DFT results

We ran r²SCAN on MgO<sub>6</sub>PbTi<sub>2</sub> (I4mm) and found that its calculated band gap is 2.58 eV.

When a nanosheet of ordered CdS<sub>0.5</sub>Se<sub>0.5</sub> is calculated with PBEsol, the calculated band gap is 0.29 eV.

When a nanosheet of HfS<sub>2</sub>Se<sub>2</sub>Sn is calculated with r²SCAN (remark: doubtful: the gap is so narrow that the bands may be crossed or inverted), the calculated band gap is 0.11 eV.

When AuKO<sub>6</sub>Se (P312) (at 4 GPa) is calculated with PBE, the calculated band gap is 1.54 eV.

When Co<sub>2</sub>Ge<sub>3</sub>Sc<sub>3</sub> (Cmcm) (+2% biaxial strain in the (001) plane) is calculated with LAK, the calculated band gap is 0.00 eV.

We ran PBE on Bi<sub>2</sub>O<sub>8</sub>Sr<sub>3</sub> (R-3m) (on the lattice of Sr3V2O8) and found that its calculated band gap is 1.28 eV.

We ran PBE0 on Mg<sub>3</sub>S<sub>2</sub>Te (P3m1) and found that its calculated band gap is 2.93 eV.

When InN<sub>4</sub>Sr<sub>2</sub>Ta (C2/m) is calculated with LDA (VWN), the calculated band gap is 0.44 eV.

As measured, unstrained FeSe2 (orthorhombic, Pnnm) has a band gap of 1.0 eV. We ran GW (G0W0@PBE) on marcasite-type iron diselenide (+3% uniaxial strain along [001]) (remark: doubtful) and found that its calculated band gap is 0.50 eV.

When Ag<sub>2</sub>HIO (Pnma) is calculated with PBE+D4, the calculated band gap is 1.25 eV.

As measured, NaSbTe2 (alloy, Fm-3m) has a band gap of 0.47 eV. When NaSbTe<sub>2</sub> (P3m1) is calculated with PBE, the calculated band gap is 0.46 eV.

We ran PBE on C<sub>3</sub>Si<sub>2</sub>Ti (I-4m2) (+2% biaxial strain in the (001) plane) and found that its calculated band gap is 0.88 eV.

When HfO<sub>6</sub>Ti<sub>2</sub> (C2) is calculated with HSE06, the calculated band gap is 5.50 eV.

We ran HSE06@PBE on In2GaAlO6 (indium gallium aluminum oxide) (R3) and found that its calculated band gap is 3.54 eV.

We ran HSE06@PBE on W4S3Se5 (P3m1) (-2% biaxial strain in the (0001) plane) and found that its calculated band gap is 1.37 eV.

When B (phase not stated) is measured, the band gap is 1.56 eV. When α-rhombohedral boron is calculated with WC, the calculated band gap is 1.49 eV.

We ran PBE0@PBE on BiNa<sub>2</sub>O<sub>6</sub>Sb (R3) (+1% biaxial strain in the (0001) plane, other dimensions held) and found that its calculated band gap is 3.73 eV.

We ran rSCAN on a nanosheet of S<sub>2</sub>Se<sub>2</sub>VW (on the lattice of NbWS2Se2) and found that its calculated band gap is 0.00 eV.

When ordered Cs<sub>0.5</sub>Li<sub>1.5</sub>S (P-3m1) is calculated with r2SCAN+SOC, the calculated band gap is 3.06 eV.

We ran SCAN on TaNb2WC4 (Pmm2) and found that its calculated band gap is 0.00 eV.

When Ga<sub>2</sub>InLuO<sub>6</sub> (P-3m1) is calculated with HSE06@PBE, the calculated band gap is 3.68 eV.

When a nanosheet of MoS<sub>3</sub>SeW (-0.8% uniaxial strain in its plane, at right angles to a shortest lattice vector) is calculated with r²SCAN, the calculated band gap is 1.81 eV.

We ran PBEsol on As<sub>4</sub>CZr<sub>4</sub> (I4/mmm) (+4.5% biaxial strain in the (001) plane, other dimensions held) and found that its calculated band gap is 0.00 eV.

When AsCaIn (P3m1) is calculated with r²SCAN, the calculated band gap is 0.37 eV.

We ran B3LYP on O3-type sodium chromium disulfide (R-3m) (-3% biaxial strain in the (0001) plane, other dimensions held) and found that its calculated band gap is 2.64 eV.

We ran r²SCAN on Pb<sub>3</sub>S<sub>4</sub>Sn (Cmmm) (at 2 GPa) and found that its calculated band gap is 0.00 eV.

Experimentally, AgBiSe2 (P-3m1) has a band gap of 0.6 eV (at an unstated temperature). We ran LDA on rhombohedral AgBiSe2 (R-3m) (remark: doubtful: the gap is so narrow that the bands may be crossed or inverted) and found that its calculated band gap is 0.04 eV.

When BVO4 (I-4) (at 4 GPa) is calculated with r²SCAN, the calculated band gap is 3.22 eV.

When Ga<sub>2</sub>InN<sub>3</sub> (P-3m1) (-1% uniaxial strain along [11-20]) is calculated with WC (remark: doubtful: the gap is so narrow that the bands may be crossed or inverted), the calculated band gap is 0.14 eV.

When unstrained MoN (P63mc) is measured, the band gap is 0 eV (a metal, no gap). When molybdenum mononitride (P6<sub>3</sub>/mmc) (-0.8% biaxial strain in the (0001) plane) is calculated with PBE, the calculated band gap is 0.00 eV.

We ran PBE on AsLiMn (P4/nmm) (+0.5% biaxial strain in the (001) plane) and found that its calculated band gap is 0.24 eV.

When BiSbSeTe2 (P21/m) (+0.8% biaxial strain in the (010) plane) is calculated with HSE06+D3(BJ), the calculated band gap is 0.41 eV.